## F6N3P3 [Pnma]
r²SCAN+rVV10 results
bulk modulus B0: 14 GPa

## Nb2PtTe6 [C2/m]
r²SCAN+D4 results
magnetic moment: 0.0 Bohr magnetons per atom

## 2H-MoTe2
r2SCAN results
volume per atom: 27 Å3/atom
lab value: volume = 24.96 Å³/atom (diffraction)

## Hf2KN3 [I4/mmm], temperature: 300
Boltzmann equation in r²SCAN results
lattice thermal conductivity (κxx + κyy + κzz)/3 at 300 K (r2SCAN, BTE): 28.24 W m⁻¹ K⁻¹
worst-direction phonon thermal conductivity kph at 300 K (Boltzmann transport, r2SCAN): 27.43 W m⁻¹ K⁻¹
anisotropy factor κ_lat(max)/κ_lat(min) at T = 300 K from the BTE with the r2SCAN meta-GGA: 1.09
mean relative phonon linewidth at 300 K (BTE, r2SCAN): 1.10 %
relative coherence contribution to the lattice thermal conductivity at 300 K (BTE, r2SCAN): 1.00 %

## As4Be8CdNi12Rb [Pmmm]
r2SCAN results
theoretical density: 6.29 g/cc
energy above the convex hull of competing phases: 64 meV atom⁻¹
cohesive energy (E_coh): 4.19 eV per atom
N(EF): 0.43 per eV per atom

## MgNi3Cu2 [R3m], (02-21) surface
r2SCAN results
specific surface energy: 1.8 J/m²

## monoclinic O2W [P21/c]
r²SCAN+U results
formation energy per atom: -1.9 eV per atom
lab value: formation enthalpy = -590 kJ/mol, or -2.04 eV/atom (298 K)

## Au2C2Ir2Ti3 [P-3m1]
r2SCAN results
theoretical density: 12.99 g/cc
cohesive energy (E_coh): 6.16 eV per atom
N(EF): 0.293 per eV per atom

## NbO6Ti2 [P42/mnm]
r²SCAN+U results
formation energy per atom: -3.2 eV per atom

## Co2S3Se [P212121]
r2SCAN results
magnetic moment: 0.3 Bohr magnetons per atom

## Cs2SiSe3 [C2/m]
r²SCAN+rVV10 results
elastic shear modulus: 7 GPa
Young's modulus: 19 GPa

## Sc6MoO12 [R-3]
HSE06 results
calculated E_gap: 3.8 eV

## O3Sm2 [P-3m1]
r2SCAN results
theoretical density: 7.89 g/cc
energy above the convex hull of competing phases: 18 meV atom⁻¹
lab value: O3Sm2 (phase not stated): density = 7.4 g/cm³ (specific gravity)

## O15S2Te3 [P-1]
r²SCAN+D4 results
volume per atom: 12 Å3/atom

## Al5As3SnTe (010) surface [Cm]
r2SCAN results
remark: on (010), N next to Al, H to As
NH3 dissociation barrier relative to the adsorbed molecule at the r2SCAN level: 0.96 eV
ETS(NH3 dissociation, r²SCAN): -0.72 eV
r2SCAN dissociative adsorption energy of NH3 (adjacent fragments): -1.13 eV

## Ce9Cu2O20 [I41/a]
r²SCAN+U results
formation energy per atom: -3.4 eV per atom

## RbZrTi4NbSi10As2 [Pmm2], interstitial He
r2SCAN results
Eb of one added He atom: -0.77 eV
change in cell volume induced by one extra helium atom: 6.7 Å³
ΔM_tot of the cell on adding one He atom: 0.00 μ_B

## Ge2Si (113) surface [P-42m]
r2SCAN results
remark: may be polar
specific surface energy: 1.4 J/m²

## NiZn2 [Cmm2], (001) surface
RPBE results
remark: on the Ni side of (001), C next to Ni, O to Ni and Zn
Ea(CO2(g) dissociative adsorption, RPBE): 0.90 eV
ETS for CO2 dissociation in RPBE: 0.90 eV

## N10Na2Zr7 (51-1) surface [C2/m]
r2SCAN results
specific surface energy: 1.2 J/m²

## chalcopyrite CuGaSe2 (101) surface
r²SCAN+rVV10 results
specific surface energy: 0.6 J/m²

## Gd3H8Lu4O8Sc [P-4]
r2SCAN results
remark: the magnetic order is undecided
largest atom-resolved magnetic moment: 6.83 μ_B
μ0M: 0.29 T
E(lowest non-FM order) − E(FM): -2 meV per magnetic atom

## Ag7Bi8F32Rb (001) surface [P4/mmm]
r2SCAN results
specific surface energy: 0.5 J/m²

## Na2BaCrO5 [I4/mcm], face: (0 0 1)
a learned potential, on slabs that it relaxed and DFT didn't results
average surface energy of the equilibrium crystal shape from slabs relaxed with a machine-learned potential rather than DFT: 0.45 J/m²
area fraction of the dominant facet family in the Wulff shape (MLIP-relaxed slabs, no DFT relaxation): 40 %
flatness of the Wulff construction from slabs optimized with a machine-learned interatomic potential and not with DFT: 1.13
equilibrium morphology elongation (slabs optimised with an ML potential, not with DFT): 1
Wulff particle sphericity Ψ (surface slabs relaxed by a machine-learning force field, not DFT): 0.89
proportion of the equilibrium habit covered by {001} faces, based on MLP-relaxed slabs without DFT re-relaxation: 25 %